DFT (LDA) gives Si₃C [C2/m, No. 12] (+0.75% (001) biaxial strain) a D(E) averaged from about 0.2 eV below to about 0.2 eV above EF of 0.252 states/eV per atom, a strain energy of 0.614 meV/atom and an average in-plane stress (σxx + σyy)/2 (tensile > 0) of 0.911 GPa. PBEsol on HSE06 bands+SOC predicts that BeZnSe2 [P-4m2] (-1% uniaxial strain along [001]) has an isotropically averaged electron mobility μe at 300 K of 259.2 cm² V⁻¹ s⁻¹, an electron mobility parallel to the applied stress at 300 K of 143.9 cm² V⁻¹ s⁻¹, a mean electron mobility transverse to the applied stress at 300 K of 316.8 cm² V⁻¹ s⁻¹, a directionally averaged hole mobility at 300 K of 120.9 cm² V⁻¹ s⁻¹, a μp (∥ stress, 300 K) of 98.94 cm² V⁻¹ s⁻¹ and a mean transverse hole mobility μh (⊥ loading axis, T = 300 K) of 131.9 cm² V⁻¹ s⁻¹. DD-r²SCANH predicts that Ga₂Si₂S₃O₃ [P1, No. 1] has a calculated bandgap of 3.55 eV. DFT-PBEsol predicts that AlLuIn₂Se₆ [R3, No. 146] has a c33 of 101.1 GPa, a c44 of 26.28 GPa, an ω_max(Γ) of the simulation cell of 270.1 1/cm, a Poisson's ratio (Voigt–Reuss–Hill average) of 0.331, a longitudinal sound speed in the polycrystalline material of 4.074 km/s and a vt (polycrystal) of 2.046 km/s. DFT (LDA) predicts that Mn₂CaAs₂ [P3̄m1, No. 164] (+3% biaxial strain parallel to (0001), zero out-of-plane strain) (remark: not the ground state) has a net magnetization of 1.78 μB per atom. DFT-HSE06 predicts that SnSi₄Ge₂C [Pm, No. 6] has a lowest optical phonon frequency at Γ (imaginary shown as negative) of 51.26 1/cm. DFT-HSE06 predicts that Cu4Al3GaGe4 [I4mm] has a formation energy of 0.01 eV/atom. PET-OMat-S (machine-learned potential) predicts that GaInP₂O₈ [C2, No. 5] has a lowest optical phonon frequency at Γ (imaginary shown as negative) of 70.07 1/cm. PET-MAD-S 1.6 (machine-learned potential) predicts that YMoN3 [Ama2] has a lowest optical phonon frequency at Γ (imaginary shown as negative) of 81.42 1/cm, an average lattice thermal conductivity at 300 K of 5.482 W/m-K and an orientation-averaged phonon thermal conductivity at 300 K for isotopically pure material of 5.511 W/m-K. PET-OMAD-S+D3(BJ) (machine-learned potential) predicts that SnSrO₃ [Imma, No. 74] (applied [001]–[100] shear of +2.25%) has a strain energy of 1.101 meV/atom and a shear stress of 1.301 GPa. DFT-r2SCAN gives Al₂In₂NSb₃ [R3m, No. 160] (remark: without LO-TO splitting) a maximum zone-center phonon frequency (no LO-TO splitting) of 703 1/cm. DFT (LDA) gives Bi₃Ba₂ [Immm, No. 71] a calculated bandgap of 0.00 eV. As measured, it has a band gap of 0 eV (a metal, no gap). DFT-PBEsol gives Ru₂O₃ [R3̄c, No. 167] a lowest optical phonon frequency at Γ (imaginary shown as negative) of 94.75 1/cm. DFT-PBEsol gives NaCu3S2 [P-3m1] a hole conductivity effective mass (directional harmonic mean) of 0.589 m_0, an isotropic shear modulus μ (Hill approximation) of 12.43 GPa, a VRH Young's modulus of 32.06 GPa, a c11 of 53.95 GPa and a c12 of 26.30 GPa. DFT-r2SCAN gives SnBeBaO₄ [Cm, No. 8] a formation energy of -2.42 eV/atom. DFT-r2SCAN predicts that MgIrAgAl [F-43m] (remark: without LO-TO splitting) has a maximum zone-center phonon frequency (no LO-TO splitting) of 311 1/cm. PET-OMAD-S (machine-learned potential) predicts that TaZr2CN2 [I4mm] has a formation energy of -1.41 eV/atom. PET-OMat-S (machine-learned potential) gives Al₂Ga₂Cd₃ZnCa₂ [C2, No. 5] a formation energy of -0.25 eV/atom. DFT-r2SCAN gives Pd₇Ni₂ [Fmmm, No. 69] (remark: doubtful: two programs disagree under PBEsol) a b-axis lattice constant of 11.31 Å. DFT-PBEsol predicts that CdAg₂SiSe₄ [I4̄2m, No. 121] has a lowest optical phonon frequency at Γ (imaginary shown as negative) of 26.65 1/cm. r²SCAN+rVV10 gives SnFeRuZr [F4̄3m, No. 216] a calculated bandgap of 0.27 eV. BEEF-vdW predicts that TaHfScO₆ [P4₂nm, No. 102] has a hole conductivity effective mass (directional harmonic mean) of 2.153 m_0. DFT-r2SCAN predicts that Ga₂MnS₄ [I4̄, No. 82] has a formation energy of -0.95 eV/atom. vdW-DF3-opt2 predicts that AlBiF₆ [R3̄, No. 148] (remark: doubtful: it relaxed to a cell whose proportions differ from the given one's by over 8%) has a formation energy of -3.10 eV/atom.